Simulation summary

Q: What does PET-MAD-S 1.6 (machine-learned potential) give for LaAlSi2 (space group P-3m1)?
A: The formation energy per atom is -0.56 eV per atom.

Q: What does DFT-HSE06 give for ZrN (space group P-62m)?
A: The electronic density of states near the Fermi level (within about 0.2 eV) is 0.533 states/eV per atom.

Q: What does DFT-PBEsol give for LaHfPt2Ge2 (space group P-3m1)?
A: The calculated bandgap is 0.00 eV.

Q: What does DFT-PBEsol give for HfPdAgAl (space group F-43m)?
A: The electronic density of states near the Fermi level (within about 0.2 eV) is 0.395 states/eV per atom, the average Fermi velocity is 5.224 10⁵ m/s, the G_VRH is 28.54 GPa, the VRH Young's modulus is 80.65 GPa, the single-crystal elastic constant C11 is 167.5 GPa and the single-crystal elastic constant C12 is 148.0 GPa.

Task: estimate the DFT-r2SCAN result for V2Ru2CoPt3 (space group Fmmm).
Answer: cell volume per atom 13.5 Å³ per atom

Task: estimate the DFT-PBEsol result for Cd2Zn3S4Se (space group R3m).
Answer: bulk elastic modulus 67 GPa

Task: estimate the DFT-PBEsol result for MgZr3N (space group Pmmm).
Answer: electrical resistivity at 300 K 31.6 μΩ·cm

Task: estimate the PET-OMAD-S+D3(BJ) (machine-learned potential) result for LiMgP (space group R-3m).
Answer: G_VRH 41.02 GPa, VRH Young's modulus 99.50 GPa, single-crystal elastic constant C11 120.3 GPa, single-crystal elastic constant C12 35.75 GPa, single-crystal elastic constant C13 25.44 GPa and single-crystal elastic constant C33 107.7 GPa

Q: What does PET-OMAD-S (machine-learned potential) give for Ga6AsSb5 (space group P3m1)?
A: The cell volume per atom is 27.5 Å³ per atom.

Q: What does DFT (LDA) give for La2Ru2GeSi (space group P4mm) (pressurized to 4 GPa)?
A: The electronic density of states near the Fermi level (within about 0.2 eV) is 0.747 states/eV per atom.

Task: estimate the DFT (LDA) result for Al4S4TeSe (space group Cm).
Answer: calculated bandgap 0.67 eV

Q: What does HSEsol give for In4NP3 (space group P3m1)?
A: The calculated bandgap is 0.00 eV.

Q: What does DFT-r2SCAN give for CdZn2STeSe (space group C2)?
A: The ε(0) is 10.1.

Q: What does DFT-HSE06 give for V5Al (space group Cmmm)?
A: The Debye temperature from elastic wave velocities is 494.1 K.

Task: estimate the DFT-r2SCAN result for LaPtSi3 (space group I4mm) (in the LaPtGe3 lattice) (remark: without LO-TO splitting).
Answer: maximum zone-center phonon frequency (no LO-TO splitting) 332 1/cm

When unstrained BaZnGe (P63/mmc) is measured, a = 4.457, c = 9.655 Å (diffraction).
Q: What does DFT-r2SCAN give for BaZnGe (space group P63/mmc) (+1.6% (0001) biaxial strain)?
A: The lattice parameter along the a axis is 4.495 angstrom, the lattice constant c is 9.668 angstrom, the D_calc is 5.406 g/cc, the nearest-neighbor distance averaged over all atoms is 2.912 angstrom, the shortest Zn–neighbor distance in the first coordination shell is 2.595 angstrom and the distance from Zn to its farthest first-shell neighbor is 2.595 angstrom.